First-principles data

Bi₇Sb (space group R3m, #160), uniaxial [0001] strain of +1% | DFT (r2SCAN) | strain energy Es 0.220 meV atom⁻¹ | stress along the uniaxial loading direction (positive for tension) 0.215 GPa
Al8As7Sb (space group Pm) | HSE06@PBE | computed band gap 1.91 eV
HgCdSSe (space group Pmm2), on the lattice of HgZnSSe | SevenNet-0 (machine-learned potential) (remark: without LO-TO splitting) | maximum zone-center phonon frequency (no LO-TO splitting) 277 cm^-1
MnZrO₃ (space group R3̄, #148) | DFT (PBEsol) (remark: doubtful) | electron effective mass m* 2.36 m_e
rock-salt PbTe (space group Fm-3m) | DFT (LDA) | polycrystalline longitudinal sound velocity 3.214 km s⁻¹ | shear sound speed (polycrystalline) 1.861 km s⁻¹ | Debye temperature from elastic wave velocities 193.2 K; vs measured: longitudinal speed of sound 2.807 km/s, transverse speed of sound 1600 m/s (NaCl type), Debye temperature 127 K (NaCl type, 298 K, diffraction, X-ray Debye-Waller factors)
Bi₂Te₂S (space group R3̄m, #166), +3.6% isotropic strain within the (0001) plane | PET-OMAD-S+D3(BJ) (machine-learned potential) (remark: without LO-TO splitting) | maximum zone-center phonon frequency (no LO-TO splitting) 193 cm^-1
Rb₄ZrPtBr₁₂ (space group P3̄m1, #164) | DFT (PBE) (remark: doubtful) | harmonic average of the effective mass of holes over crystal directions 2.784 m_e
V₂SiC (space group P4/mmm, #123) | PET-OMAD-S (machine-learned potential) | G_Hill 101.6 GPa | Young's modulus E in the Hill approximation 260.4 GPa | elastic stiffness constant C11 334.3 GPa | elastic stiffness constant C12 172.5 GPa | elastic stiffness constant C13 88.53 GPa | elastic stiffness constant C33 422.3 GPa
Ta2O5 (space group Cm), +4.5% uniaxial strain along [001], other dimensions held | DFT (PBE) | mean nearest-neighbour distance 1.946 Å | minimum distance from Ta to its nearest neighbors 1.838 Å | maximum distance from Ta to its first-shell neighbors 2.313 Å
Nb₄WSi (space group P4/mcc, #124) | DFT (LDA) | ΔHf -0.05 eV per atom
Mg₂CdSn₅O₈ (space group Pm, #6) | DFT (r2SCAN) | computed minimum direct energy gap 1.168 eV
B2 CsBr, -1.2% isotropic strain within the (110) plane | HSE06@PBE | computed minimum direct energy gap 5.775 eV; vs measured: unstrained CsBr (Pm-3m): band gap 7.3 eV